First-principles data

* Cd$_5$Hg$_2$SeTe$_6$ (Imm2, No. 44), point defect Sb$_\text{Te}$ (site 1 of 3), on 1 of 12 sublattice sites: DFT-PBE calculated energy of the lowest unoccupied state relative to the highest occupied state 0.000 eV
* Na2MnCl4 (Pbam): BLYP magnetization M 0.7 μB per atom
* GaNbO$_4$ (gallium orthoniobate) (I$\bar{4}$m2, No. 119), (100) face, slab thickness = 7.6 Å: DFT-PBEsol surface formation energy 0.6 J/m2
* VWSi4 (Cmmm): PET-OMat-S (machine-learned potential) lowest zone-center optical phonon frequency (negative if imaginary) 174.5 1/cm
* 4H-SiC (P63mc), (10-10) surface, 8.0 Å film, hydrogen-capped: DFT-PBEsol E$_{vac}$ − E$_{VBM}$ 5.0 eV
* ordered Sc$_{0.5}$In$_{0.5}$N (R$\bar{3}$m, No. 166): DFT-HSE06 calculated E$_g$^dir 3.788 eV
* Cu$_3$Se$_2$ (Cm, No. 8), point defect Zn$_\text{Cu}$ (7-fold site), on 1 of 18 sublattice sites: DFT-PBEsol a-axis lattice constant 8.800 Å, unit-cell edge length b 8.905 Å, cell parameter along the c axis 4.345 Å, ⟨d⟩ from the doped site to its 7 NNs 2.552 Å, relative change in volume per atom 0.914 %
* Mn3Si (Fm-3m), (110) surface, 6.0 Å film: revPBE (remark: doubtful) magnetization M 1.2 μB per atom
* ordered In$_{0.5}$Ga$_{0.5}$P(11$\bar{2}$0) slab (P3m1, No. 156), slab thickness = 6.0 Å: PBEsol+D3(BJ) (remark: doubtful: it includes the strain energy of another functional's geometry) surface formation energy 1.0 J/m2
* Li$_4$Ag$_2$PbBi(11$\bar{2}$0) slab (R3m, No. 160), slab thickness = 7.1 Å: PET-OMAD-S (machine-learned potential) surface formation energy 0.5 J/m2
* rock salt erbium monoarsenide(110) slab, slab thickness = 4.0 Å: DFT-PBEsol (remark: not the ground state; doubtful) E$_{vac}$ − E$_F$ 4.4 eV
* HfVN$_2$(11$\bar{2}$0) slab (P$\bar{6}$m2, No. 187), slab thickness = 8.9 Å: DFT-r2SCAN magnetization M 0.4 μB per atom
* HgIn (R-3m), (11-20) surface, 9.3 Å film: DFT-PBE surface formation energy 0.3 J/m2
* KTaO$_3$ (potassium metatantalate) (P4/mmm, No. 123), with -1% equibiaxial strain applied parallel to (001): DFT-PBE calculated largest E$_g$ near the Fermi energy 2.131 eV, calculated energy of the lowest unoccupied state relative to the highest occupied state 2.131 eV [expt.: unstrained KTaO3 (Pm-3m): band gap 3.5 eV (powder, diffuse reflectance)]
* Al3As2Sb (I-4m2), neutral As-on-Sb antisite, 30-atom cell, from the pure elements: PET-OMat-S (machine-learned potential) formation energy E$_f$ -0.8 eV
* W$_2$MoSi$_6$ (C222, No. 21): DFT-PBEsol (remark: doubtful: it includes the strain energy of another functional's geometry) heat of formation -0.4 eV per atom